DFT-PBEsol run on Ga3Al2P4Sb (space group Imm2, no. 44) finished: GH = 43.95 GPa, VRH-averaged elastic modulus E = 110.8 GPa, VRH Poisson's ratio = 0.261, Vickers hardness (empirical model) = 6.637 GPa, polycrystalline longitudinal sound velocity = 5.917 km/s
DFT-PBEsol run on In3GaAs3Sb (space group Amm2) finished: E_f = -0.17 eV atom⁻¹
optB88-vdW run on Y4FeRuCo2 (space group Pm, no. 6), (010) plane strained biaxially by +1.5% finished: density of states N(E) averaged over approximately EF ± 0.2 eV = 1.011 states/eV per atom, spin polarization ratio near the Fermi energy = -32.41 %, largest local magnetic moment (spin contribution) = 1.352 μ_B
r2SCAN0 run on Mg2CdZnS4 (space group Cm, no. 8), atomic ordering with Cm symmetry (remark: doubtful: it includes the strain energy of another functional's geometry) finished: total-energy difference E − E(ordered R3m) = -10.45 meV atom⁻¹
DFT-r2SCAN run on PdNi3GeSi3 (space group R3) finished: E_f = -0.25 eV atom⁻¹
DFT-r2SCAN run on Pd2Cu2Ag3 (space group Cm), +1% biaxial strain in the (010) plane finished: density of states N(E) averaged over approximately EF ± 0.2 eV = 0.285 states/eV per atom, energy relative to the unstrained structure = 0.433 meV atom⁻¹, average of the two in-plane principal stresses (tension taken as positive) = 0.405 GPa
r2SCAN+D3(BJ) run on θ-Al2Cu (space group I4/mcm, no. 140), (100) plane strained biaxially by -2.4% finished: mean atomic volume = 13.7 Å^3/atom; vs measured: unstrained Al2Cu (I4/mcm): volume = 14.96 Å³/atom (diffraction)
DFT-HSE06 run on Cu2FeSnS4 (space group Fmm2) finished: theoretical energy band gap = 1.22 eV; vs measured: Cu2FeSnS4 (I-42m): band gap = 1.3 eV
DFT-PBEsol run on Cu3AgZn (space group C2/c) (remark: without LO-TO splitting) finished: top zone-centre optical mode = 236 cm-1
DFT-PBEsol run on Pb4Ga4GeS12 (space group P-421c), +1.2% biaxial strain in the (001) plane finished: theoretical energy band gap = 2.18 eV; vs measured: unstrained Pb4Ga4GeS12 (P-421c): band gap = 2.28 eV (optical absorption edge)
DFT-HSE06 run on CuAuBi2Te6 (space group Cm, no. 8) finished: mean atomic volume = 33.5 Å^3/atom
TM run on AgF2 (space group Cmce, no. 64), (010) plane strained biaxially by +0.5% finished: density of states N(E) averaged over approximately EF ± 0.2 eV = 0.560 states/eV per atom